DFT results

| compound | space group | system | measured | functional | remark | result |
|---|---|---|---|---|---|---|
| antiperovskite AlSc3N | - | - | AlSc3N (Pm-3m): resistivity = 41.2 μΩ cm (single crystal, film, 295 K) | DFT (r2SCAN) | - | resistivity ρ at 300 K 23.0 micro-ohm cm |
| Ga5CuTe8 | P-42m | 300 K | - | r2SCAN+rVV10 | - | κph ∥ a 5.1 W/m·K; b-axis lattice thermal conductivity 5.1 W/m·K; lattice part of the thermal conductivity along c 4.0 W/m·K |
| LaAgOSe | P4/nmm | - | - | DFT (r2SCAN) | - | energy above hull (E_hull) 0.0 meV/atom; cohesive energy per atom 5.26 eV atom⁻¹; density 7.07 g/cm3 |
| Sc2VO8As | I-4m2 | - | - | DFT (r2SCAN) | - | vibrational contribution to the free energy at 50 K 76 meV/atom; vibrational contribution to the free energy at 100 K 74 meV/atom; vibrational contribution to the free energy at 200 K 67 meV/atom; vibrational contribution to the free energy at 298 K 52 meV/atom; vibrational contribution to the free energy at 600 K -28 meV/atom; vibrational contribution to the free energy at 1000 K -188 meV/atom |
| AgGe2As3 | Cc | electrons in the conduction band | - | HSE06+SOC | - | Seebeck coefficient at 900 K and a carrier concentration of 1e+18 cm⁻³ -5 μV/K; Seebeck coefficient at 900 K and a carrier concentration of 1e+19 cm⁻³ -16 μV/K; Seebeck coefficient at 900 K and a carrier concentration of 1e+20 cm⁻³ -92 μV/K; Seebeck coefficient at 900 K and a carrier concentration of 1e+21 cm⁻³ -58 μV/K |
| zinc blende mercuric selenide | F-43m | - | - | r2SCAN+rVV10 | - | average on-site force constant of Hg 65 N/m; average on-site force constant of Se 108 N/m |
| orthorhombic ZnSb | Pbca | electrons | - | r2SCAN+SOC | The undoped crystal's own electrons and holes change the coefficient by 10 μV/K or more up to 10¹⁹ per cm³ at 600 K and up to 10¹⁹ at 900 K, and the second set's often at heavier doping and lower temperature too. Those values hang on the gap, and on giving electrons and holes the same relaxation time. r2SCAN usually makes a gap too narrow. HSE06 gives these bands a gap of 0.57 eV | Seebeck coefficient at 900 K and a carrier concentration of 1e+18 cm⁻³ -100 μV/K; Seebeck coefficient at 900 K and a carrier concentration of 1e+19 cm⁻³ -249 μV/K; Seebeck coefficient at 900 K and a carrier concentration of 1e+20 cm⁻³ -244 μV/K; Seebeck coefficient at 900 K and a carrier concentration of 1e+21 cm⁻³ -117 μV/K |
| Cs5GeAs3 | Pnma | at 300 K | - | r2SCAN+rVV10 | - | frequency below which phonons contribute 50% of κL 18 cm-1; frequency below which phonons contribute 90% of κL 71 cm-1 |
| silicon monoselenide | Cmc2_1 | - | - | r2SCAN and r2SCAN+rVV10 | signs depend on the cell's orientation | linear electro-optic coefficient r33 96.4 pm/V; linear electro-optic coefficient r23 5.42 pm/V; linear electro-optic coefficient r51 2.13 pm/V; linear electro-optic coefficient r13 2.04 pm/V; linear electro-optic coefficient r42 1.06 pm/V |
| Sc2Ba3O6 | I4/mmm | holes | - | HSE06+SOC | - | peak relaxation-time-normalized power factor at 300 K 7.4 ×10¹⁰ W/(m K² s); peak relaxation-time-normalized power factor at 600 K 22 ×10¹⁰ W/(m K² s); peak relaxation-time-normalized power factor at 900 K 36 ×10¹⁰ W/(m K² s) |
| SiSe2O6 | P2_1/c | - | - | DFT (r2SCAN) | - | average ħω_LO 84 meV |
| V2CdCs2O6Cl2 | Cm | - | - | DFT (r2SCAN) | - | mean atomic volume 21.2 Å3/atom |
| ZnCuLa2As2O2 | P-4m2 | 600 K | - | DFT (r2SCAN) | - | upper cut-off frequency enclosing 50% of the integrated spectral thermal conductivity κ(ω) for 100 nm grains 78 cm-1; upper cut-off frequency enclosing 90% of the integrated spectral thermal conductivity κ(ω) for 100 nm grains 391 cm-1 |
| Zn3PrP3 | P6_3/mmc | - | volume = 20.11 Å³/atom (diffraction) | DFT (r2SCAN) | - | mean atomic volume 20.2 Å3/atom |
| ordered Ba0.8Ca0.2F2 | I4/m | holes | - | HSE06+SOC | The holes are so heavy that they may hop rather than move in bands, which the calculation assumes | Seebeck coefficient at 900 K and a carrier concentration of 1e+18 cm⁻³ 912 μV/K; Seebeck coefficient at 900 K and a carrier concentration of 1e+19 cm⁻³ 715 μV/K; Seebeck coefficient at 900 K and a carrier concentration of 1e+20 cm⁻³ 516 μV/K; Seebeck coefficient at 900 K and a carrier concentration of 1e+21 cm⁻³ 318 μV/K |
| arsenopyrite iron sulfarsenide | - | - | - | DFT (r2SCAN) | - | vibrational contribution to the free energy at 50 K 53 meV/atom; vibrational contribution to the free energy at 100 K 52 meV/atom; vibrational contribution to the free energy at 200 K 43 meV/atom; vibrational contribution to the free energy at 298 K 25 meV/atom; vibrational contribution to the free energy at 600 K -67 meV/atom; vibrational contribution to the free energy at 1000 K -248 meV/atom |